With PBEsol, we obtain for Ba1 Cu1 O6 Te1 (#149) a volume of 15 Å3/atom.

Calculations on Be1 Cd1 Pb2 S4 (#156) (on the lattice of Pb2CdBeSe4) with LDA yield a calculated VBM–CBM gap of 0.9 eV.

With PET-OMat-S+D3(BJ) (machine-learned potential), we obtain for Au3 Nb1 Se3 Te1 (#160) a volume of 27 Å3/atom.

Calculations on Hf2V3Rh (R-3m) (-1% biaxial strain in the (0001) plane) with PBEsol yield a density of states within about 0.2 eV of the Fermi energy of 0.735 states/eV per atom, an E_strain of 2.365 meV per atom and an avg. in-plane stress (+ = tension) of -2.368 GPa.

As measured, unstrained P1 Ta1 (I41md) has a band gap of 0 eV (metallic, no gap). Calculations on P1 Ta1 (#109) (+1.6% uniaxial strain along [110]) with r²SCAN yield a calculated VBM–CBM gap of 0.0 eV.

Calculations on Ge2 N1 Zr6 (#162) with WC yield a density of states within about 0.2 eV of the Fermi energy of 0.825 states/eV per atom.

With MACE-MPA-0 (machine-learned potential), we obtain for Ge1 Pb1 Pt5 (#123) an elastic stiffness constant C44 of 41.02 GPa, a Poisson's ratio νH in the Hill approximation of 0.390, a longitudinal acoustic velocity (polycrystalline average) of 3.720 km s⁻¹, a vt (polycrystal) of 1.580 km s⁻¹ and an elastic-constant Debye temperature TD of 205.9 K.

With TPSS, we obtain for Ba1 Na1 Nb1 O6 Pb1 (#216) a volume of 15 Å3/atom.

Calculations on La1 Nb1 O6 Sr2 (#12) with r²SCAN yield a volume of 15 Å3/atom.

With HSE06, we obtain for Co2 Ge1 Pt1 Si2 (#38) a density of states within about 0.2 eV of the Fermi energy of 0.356 states/eV per atom.

With PET-OMat-S (machine-learned potential), we obtain for Ga7 P6 Sb1 (#160) a Hill-averaged shear modulus GH of 40.28 GPa, a Young's modulus (Voigt–Reuss–Hill average) of 100.9 GPa, an elastic stiffness constant C11 of 127.1 GPa, an elastic stiffness constant C12 of 38.15 GPa, an elastic stiffness constant C13 of 35.11 GPa and an elastic stiffness constant C33 of 140.1 GPa.

Calculations on Ba1 Fe1 O6 Rh1 (#149) (at 1.5 GPa) with r2SCAN-L (remark: doubtful) yield a volume of 14 Å3/atom.

With r2SCAN+D3(BJ), we obtain for Pt1 Re1 S2 Se2 (#6) (remark: doubtful: it includes the strain energy of another functional's geometry) a formation energy of -0.3 eV/atom.

Experiment gives C6H5N3OS (P21) at ambient pressure a volume of 10.86 Å³/atom (diffraction). With r2SCAN+D3(BJ), we obtain for C6H5N3OS (#4) (at 4 GPa) a volume of 9 Å3/atom.

Calculations on S8 V1 W3 (#187) with HSE03 yield a highest spin moment of any atom of 1.104 μB.

Calculations on Ca1 Cr1 O2 (#123) with PBEsol+DMFT (remark: not the ground state) yield a largest paramagnetic-state d-shell local moment at long times of 3.767 μB and a maximum equal-time d-shell moment of 3.848 μB.

With v2-sregTM, we obtain for Lu1 Sb1 Y1 (#129) a density of states within about 0.2 eV of the Fermi energy of 0.746 states/eV per atom.

Calculations on Mo5 Ni1 (#12) with PBEsol yield a volume of 15 Å3/atom.

Calculations on Ge1 Na1 Nb1 O6 Sr1 (#216) (on the lattice of NaSrSnNbO6) with HSE06+BSE yield a binding energy of the lowest Q = 0 exciton of 0.572 eV and a BSE refractive index at 589 nm of 2.256.

Calculations on F6 Ga1 K2 Li1 (#225) (at 10 GPa) with HSE06+BSE yield a binding energy of the lowest Q = 0 exciton of 2.154 eV, a lowest optically allowed excitonic transition energy of 8.021 eV and a BSE refractive index at 589 nm of 1.540.

Calculations on Ba3 Fe2 Ge1 O9 (#164) with PBEsol (remark: without LO-TO splitting) yield a highest phonon wavenumber at q = 0 (without LO–TO splitting) of 633 cm^-1.

Calculations on Br2 Cl2 Rb2 Zn1 (#139) with SevenNet-l3i5 (machine-learned potential) yield a lowest optical phonon frequency at Γ (imaginary shown as negative) of -54.65 cm^-1.

Calculations on Nb1 Sn2 Ta1 Y2 (#115) with PBEsol+DMFT yield a largest paramagnetic-state d-shell local moment at long times of 0.102 μB, a maximum equal-time d-shell moment of 1.730 μB and a ratio of the quasiparticle effective mass to the band mass of 1.022.

Calculations on Ca4 F4 S1 Te1 (#65) (+2.4% uniaxial strain along [010], other dimensions held) with HSE06 yield a calculated VBM–CBM gap of 3.2 eV.